{"compound": "MgZnO2", "space_group": "R3m", "method": "DFT (LDA)", "lattice constant a [Å]": 3.195, "lattice constant c [Å]": 31.16, "density [g/cm³]": 4.400, "mean distance to the nearest neighbour [Å]": 1.950, "shortest distance from Zn to another atom [Å]": 1.949}
{"compound": "MoAl5", "space_group": "P6_322", "method": "DFT-r2SCAN", "lattice constant a [Å]": 4.868, "lattice constant c [Å]": 8.829, "density [g/cm³]": 4.231, "mean distance to the nearest neighbour [Å]": 2.737, "expt.": "a = 4.912, c = 8.86 Å (diffraction); MoAl5 (phase not stated): density 3.981 g/cm³ (X-ray)"}
{"compound": "wurtzite InAs", "space_group": "P63mc", "system": "+2% biaxial strain in the (0001) plane", "method": "DFT-PBEsol", "lattice constant a [Å]": 4.382, "lattice constant c [Å]": 6.978, "density [g/cm³]": 5.431, "mean distance to the nearest neighbour [Å]": 2.650, "shortest distance from As to its first shell of neighbours [Å]": 2.650, "longest distance from As to its first shell of neighbours [Å]": 2.665, "expt.": "unstrained InAs (F-43m): density 5.7 g/cm³; unstrained InAs (wurtzite, P63mc): a = 4.274 Å"}
{"compound": "Sr3VMnO8", "space_group": "R3m", "method": "DFT-PBEsol", "lattice constant a [Å]": 5.535, "lattice constant c [Å]": 20.11, "density [g/cm³]": 4.636, "mean distance to the nearest neighbour [Å]": 1.873}
{"compound": "Ni5MoO8", "space_group": "C2/m", "method": "PBE+U", "lattice constant a [Å]": 19.48, "lattice constant b [Å]": 6.057, "lattice constant c [Å]": 5.194, "β of the conventional cell [°]": 99.60}
{"compound": "Mg5ZnS6", "space_group": "C2/m", "method": "DFT-r2SCAN", "lattice constant a [Å]": 19.00, "lattice constant b [Å]": 3.657, "lattice constant c [Å]": 6.337, "density [g/cm³]": 3.034, "mean distance to the nearest neighbour [Å]": 2.575, "β of the conventional cell [°]": 109.4}
{"compound": "MnFe2CoNi8", "space_group": "Pmm2", "system": "+1.6% biaxial strain in the (010) plane", "method": "DFT-PBE", "lattice constant a [Å]": 3.595, "lattice constant b [Å]": 3.510, "lattice constant c [Å]": 10.80, "density [g/cm³]": 8.465, "mean distance to the nearest neighbour [Å]": 2.495, "shortest distance from Co to its first shell of neighbours [Å]": 2.486}
{"compound": "Ta2MoVC4", "space_group": "R-3m", "system": "+1.5% biaxial strain in the (0001) plane", "method": "DFT-PBEsol", "lattice constant a [Å]": 3.131, "lattice constant c [Å]": 29.54, "density [g/cm³]": 11.06, "mean distance to the nearest neighbour [Å]": 2.176, "shortest distance from C to its first shell of neighbours [Å]": 2.144, "longest distance from C to its first shell of neighbours [Å]": 2.215}
{"compound": "HfPtS4", "space_group": "P2/m", "system": "+2% biaxial strain in the (100) plane", "method": "PBE+D3(BJ)", "lattice constant a [Å]": 5.521, "lattice constant b [Å]": 3.668, "lattice constant c [Å]": 6.001, "density [g/cm³]": 6.862, "mean distance to the nearest neighbour [Å]": 2.454, "shortest distance from S to its first shell of neighbours [Å]": 2.429}
{"compound": "Ge4OS3", "space_group": "Pm", "system": "-2.4% uniaxial strain along [010]", "method": "rev-vdW-DF2", "lattice constant a [Å]": 4.514, "lattice constant b [Å]": 3.429, "lattice constant c [Å]": 10.24, "density [g/cm³]": 4.226, "mean distance to the nearest neighbour [Å]": 2.254, "shortest distance from Ge to its first shell of neighbours [Å]": 1.976}
{"compound": "PtPd2Ni3Si3", "space_group": "Pm", "method": "DFT-PBE", "lattice constant a [Å]": 6.283, "lattice constant b [Å]": 3.401, "lattice constant c [Å]": 6.301, "density [g/cm³]": 9.354, "mean distance to the nearest neighbour [Å]": 2.353, "β of the conventional cell [°]": 118.2}
{"compound": "MgVPBr", "space_group": "P4/mmm", "method": "DFT-PBE", "lattice constant a [Å]": 3.817, "lattice constant c [Å]": 5.259, "density [g/cm³]": 4.034, "mean distance to the nearest neighbour [Å]": 2.630}
{"compound": "alpha-Si3N4", "method": "DFT-PBEsol", "lattice constant a [Å]": 7.795, "lattice constant c [Å]": 5.650, "density [g/cm³]": 3.134, "mean distance to the nearest neighbour [Å]": 1.737, "shortest distance from Si to another atom [Å]": 1.731, "expt.": "a = 7.76, c = 5.64 Å (α, powder, X-ray and electron diffraction), density 3.2 g/cm³ (α, 300 K)"}
{"compound": "HFeSe2", "space_group": "Pnnm", "method": "DFT (LDA)", "lattice constant a [Å]": 5.173, "lattice constant b [Å]": 5.742, "lattice constant c [Å]": 3.579, "density [g/cm³]": 6.709, "mean distance to the nearest neighbour [Å]": 1.861, "shortest distance from Se to its first shell of neighbours [Å]": 1.699}
{"compound": "ZnB4Ge", "space_group": "Pmmm", "method": "DFT-PBEsol", "lattice constant a [Å]": 3.042, "lattice constant b [Å]": 3.537, "lattice constant c [Å]": 5.290, "density [g/cm³]": 5.288, "mean distance to the nearest neighbour [Å]": 1.995, "shortest distance from Zn to its first shell of neighbours [Å]": 2.488}
{"compound": "Fe8CN", "space_group": "Fm-3m", "method": "DFT-PBE", "lattice constant a [Å]": 7.559, "density [g/cm³]": 7.270, "mean distance to the nearest neighbour [Å]": 2.045}
{"compound": "LiBiO3", "space_group": "R-3c", "system": "-2% biaxial strain in the (0001) plane", "method": "DFT-PBEsol", "lattice constant a [Å]": 5.296, "lattice constant c [Å]": 14.51, "density [g/cm³]": 7.462, "mean distance to the nearest neighbour [Å]": 1.912, "shortest distance from Li to its first shell of neighbours [Å]": 1.864, "longest distance from Li to its first shell of neighbours [Å]": 1.864}
{"compound": "Al4PSb2As", "space_group": "Pmm2", "system": "at 2 GPa", "method": "DFT-PBEsol", "lattice constant a [Å]": 4.108, "lattice constant b [Å]": 8.223, "lattice constant c [Å]": 5.812, "density [g/cm³]": 3.868, "mean distance to the nearest neighbour [Å]": 2.464, "shortest distance from Al to its first shell of neighbours [Å]": 2.391}
{"compound": "Sc5AlN6", "space_group": "C2/m", "system": "+2% biaxial strain in the (001) plane", "method": "DFT-PBE", "lattice constant a [Å]": 14.01, "lattice constant b [Å]": 3.211, "lattice constant c [Å]": 6.242, "density [g/cm³]": 4.083, "mean distance to the nearest neighbour [Å]": 2.220, "shortest distance from Al to its first shell of neighbours [Å]": 2.184}
{"compound": "AlB3N4", "space_group": "Imm2", "system": "at 1.5 GPa", "method": "PBE+D3(BJ)", "lattice constant a [Å]": 2.634, "lattice constant b [Å]": 12.24, "lattice constant c [Å]": 4.701, "density [g/cm³]": 2.530, "mean distance to the nearest neighbour [Å]": 1.497, "shortest distance from Al to its first shell of neighbours [Å]": 1.658}
{"compound": "CeYCo4Si4", "space_group": "C2/m", "system": "+2% biaxial strain in the (001) plane", "method": "DFT (LDA)", "lattice constant a [Å]": 10.57, "lattice constant b [Å]": 3.914, "lattice constant c [Å]": 7.563, "density [g/cm³]": 6.605, "mean distance to the nearest neighbour [Å]": 2.383, "shortest distance from Si to its first shell of neighbours [Å]": 2.224}
{"compound": "TaNbV3Mn", "space_group": "R3m", "system": "-1% biaxial strain in the (0001) plane", "method": "DFT-PBE", "lattice constant a [Å]": 4.992, "lattice constant c [Å]": 12.12, "density [g/cm³]": 9.172, "mean distance to the nearest neighbour [Å]": 2.620, "shortest distance from Nb to its first shell of neighbours [Å]": 2.898, "longest distance from Nb to its first shell of neighbours [Å]": 3.051}
{"compound": "Cr2Se3", "space_group": "R-3", "system": "+1.5% uniaxial strain along [0001]", "method": "DFT-PBEsol", "lattice constant a [Å]": 6.109, "lattice constant c [Å]": 17.19, "density [g/cm³]": 6.116, "mean distance to the nearest neighbour [Å]": 2.486, "shortest distance from Se to its first shell of neighbours [Å]": 2.484, "longest distance from Se to its first shell of neighbours [Å]": 2.502, "expt.": "unstrained Cr2Se3 (M (monoclinic, I2/m), C2/m): density 5.84 g/cm³ (X-ray density); unstrained Cr2Se3 (R-3): a = 6.25, c = 17.28 Å (diffraction)"}
{"compound": "Si2CGe", "space_group": "P3m1", "system": "-0.75% uniaxial strain along [0001]", "method": "DFT-PBE", "lattice constant a [Å]": 3.473, "lattice constant c [Å]": 23.58, "density [g/cm³]": 3.796, "mean distance to the nearest neighbour [Å]": 2.064, "shortest distance from Si to its first shell of neighbours [Å]": 1.895, "longest distance from Si to its first shell of neighbours [Å]": 2.362}